Simulation summary

AgIn₂Sb in No. 8
functional: optB88-vdW
remark: doubtful: it includes the strain energy of another functional's geometry
formation enthalpy: 0.15 eV atom⁻¹

PtCu₃ in No. 221
functional: DFT-PBEsol
formation enthalpy: -0.13 eV atom⁻¹
experiment: formation enthalpy = -43.19 kJ/mol, or -0.1119 eV/atom (powder, direct synthesis calorimetry)

ZrTiPtSe₆ in No. 156
functional: optB88-vdW
remark: doubtful: it includes the strain energy of another functional's geometry
formation enthalpy: -0.96 eV atom⁻¹

AlPd₂Ga in No. 63
functional: DFT-PBEsol
formation enthalpy: -0.74 eV atom⁻¹

In₂Al₃Sb₅ in No. 119
functional: DFT (LDA)
formation enthalpy: -0.11 eV atom⁻¹

TaNb2W2Mo in Amm2
functional: DFT-r2SCAN
formation enthalpy: -0.08 eV atom⁻¹

Ta₂V₃C₂N₃ in No. 156
functional: DFT-PBEsol
formation enthalpy: -0.85 eV atom⁻¹

Pb2Sn2CdTe5 in P3m1
functional: DFT-PBEsol
formation enthalpy: -0.32 eV atom⁻¹